Computed values

With PBE, we obtain for the (100) surface of YPt2Ga2 [I4/mmm] (6.2 Å film) an average nearest-neighbour interatomic distance of 2.624 Å, a vertical distance between the film's topmost and bottommost nuclei of 4.667 Å and a minimum interatomic distance of 2.472 Å.
With PBE, we obtain for the (100) surface of NaBiS2 [Fdd2] (9.9 Å film) a surface energy σ of 0.55 J/m^2.
With PBEsol, we obtain for Ge2Sb2Te5(010) [Cm] (thickness t = 6.0 Å) an ionization potential (IP) of 4.37 eV.
With r2SCAN, we obtain for Ni a cell volume per atom of 10.5 A^3/atom. When it is measured, the volume is 10.94 Å³/atom (293 K, diffraction).
Calculations on Hf2TiSiO8 [I-4m2] with r2SCAN yield a cell volume per atom of 11.4 A^3/atom.
Calculations on SrMgF4 [P4/mmm] with PBE yield a cell volume per atom of 13.5 A^3/atom. Experiment gives SrMgF4 (P21) a volume of 13.31 Å³/atom (298 K, diffraction).
Calculations on HfMoN2 [P-6m2] with PBEsol yield an elastic constant C13 of 222.4 GPa, an elastic constant C33 of 508.9 GPa, an elastic constant C44 of 110.7 GPa, a Hill-averaged Poisson ratio of 0.317, a longitudinal sound speed in the polycrystalline material of 6.405 km/s and a S-wave velocity of the polycrystalline material of 3.319 km/s.
With PBEsol, we obtain for InGaAsBi(11-20) [R3m] (thickness t = 11.0 Å) an EA of 4.08 eV.
Calculations on ordered Mg0.8Zn0.2O(010) [Immm] (thickness t = 4.2 Å) with LDA yield an EA of 2.27 eV.
With LDA, we obtain for GaAlNAs [P3m1] a density of states N(E) averaged over approximately E_F ± 0.2 eV of 0.105 states/eV per atom.
With PBE, we obtain for a nanosheet of MoSeTe [P6_3mc] (1L) (remark: doubtful) an ionization potential (IP) of 5.50 eV.
With r²SCAN+D3(BJ), we obtain for tetragonal BaSnF4 a ΔH_f of -3.38 eV atom⁻¹.
With PBEsol, we obtain for β-Si3N4(0001) (thickness t = 7.3 Å) an ionization potential (IP) of 5.82 eV.
Calculations on ordered Sn0.25Ge0.75S0.5Se0.5 [Pm] with LDA yield a theoretical largest eigenvalue gap in the neighborhood of the Fermi level of 0.942 eV and a theoretical ε(lowest unoccupied) − ε(highest occupied) of 0.942 eV.
With r2SCAN, we obtain for the neutral Ta vacancy (V_{Ta}) (6-fold site) in Ta2NbN3 [P-6] (36-atom supercell, referenced to the pure elements) (remark: doubtful: it includes the strain energy of another functional's geometry) an E_form of 4.36 eV.
With LDA, we obtain for a nanosheet of In3Al2GaS3Se3 (remark: doubtful: the cell and its end members may not have kept one structure) a mixing energy relative to isostructural InGaSSe and InAlSSe sheets of -1.969 meV per atom.
Calculations on neutral Te on the Zn site (Te_{Zn}) (site 1 of 3) in ordered Hg0.25Zn0.75Te [P3m1] (32-atom supercell, referenced to the pure elements) with PBE+D3 yield an E_form of 2.33 eV.
Calculations on neutral Ge on the Si site (Ge_{Si}) (site 2 of 2) in ordered Ge0.25Si0.75O2 [C2] (supercell size: 24 atoms) with PBE0@PBE yield a theoretical largest eigenvalue gap in the neighborhood of the Fermi level of 7.296 eV and a theoretical ε(lowest unoccupied) − ε(highest occupied) of 7.296 eV.
With LDA, we obtain for SnSSe [P-6m2] (remark: doubtful) a density of states N(E) averaged over approximately E_F ± 0.4 eV of 0.384 states/eV per atom.
With PBEsol, we obtain for ordered Cs0.5K0.5AgO [Immm] a cell volume per atom of 24.2 A^3/atom.
With PBE0@PBE, we obtain for zinc-blende CdTe [F-43m] a theoretical min. direct gap of 1.915 eV. In experiments on it, the band gap is 1.43 eV (zincblende, 298 K).
With MACE-MPA-0 (machine-learned potential), we obtain for SnSi2S3O3 [P1] a ΔH_f of -1.40 eV atom⁻¹.
With PBE+D3(BJ), we obtain for rutile GeO2(100) [P4_2/mnm] (thickness t = 11.2 Å) an ionization potential (IP) of 8.05 eV.
With PBEsol, we obtain for a (110) surface slab of CoFe (t ≈ 10 Å, outermost Fe atoms replaced with Pt) a density of states N(E) averaged over approximately E_F ± 0.2 eV of 0.906 states/eV per atom, a spin polarization ratio near the Fermi energy of -60.08 % and a highest spin magnetic moment among all atomic sites of 2.755 μB.
With r2SCAN, we obtain for neutral interstitial H (H_{i}) in Li5SbO5 [C2/m] (44-atom supercell, referenced to the pure elements) (remark: doubtful: it includes the strain energy of another functional's geometry) an E_form of 2.31 eV.
With PBE, we obtain for Nb2SiN [P4/mmm] a cell volume per atom of 14.0 A^3/atom.
Calculations on a nanosheet of BiSb3Te6 [Cm] (1L) with PBEsol+D3 yield an EA of 4.22 eV.
With PBE+D3(BJ), we obtain for Au substituting for Cd (site 7 of 8) in Cd8SSe4Te3 [P3m1] (4.17% Au) (remark: doubtful) a total magnetic moment per cell of 0.483 μB and a highest spin magnetic moment among all atomic sites of 0.094 μB.
Calculations on neutral interstitial N (N_{i}) in Lu3InN4 [C2/m] (supercell size: 32 atoms) with PBEsol yield a total magnetic moment per cell of 1 μB and a highest spin magnetic moment among all atomic sites of 0.151 μB.
With rev-vdW-DF2, we obtain for a sheet of PbI2 [Cmce] (2 layers) an average nearest-neighbour interatomic distance of 3.245 Å, a vertical distance between the top and bottom atoms of 11.06 Å and a mean layer spacing of 7.245 Å.
With PBE+D3(BJ), we obtain for neutral interstitial In (In_{i}) in ordered In0.75Ga0.25P0.75Sb0.25 [Pm] (32-atom supercell, referenced to the pure elements) (remark: doubtful: it includes the strain energy of another functional's geometry) an E_form of 2.36 eV.
With WC, we obtain for hexagonal Na3Sb(10-10) [P6_3/mmc] (thickness t = 13.9 Å) (remark: doubtful: it includes the strain energy of another functional's geometry) a surface energy σ of 0.67 J/m^2.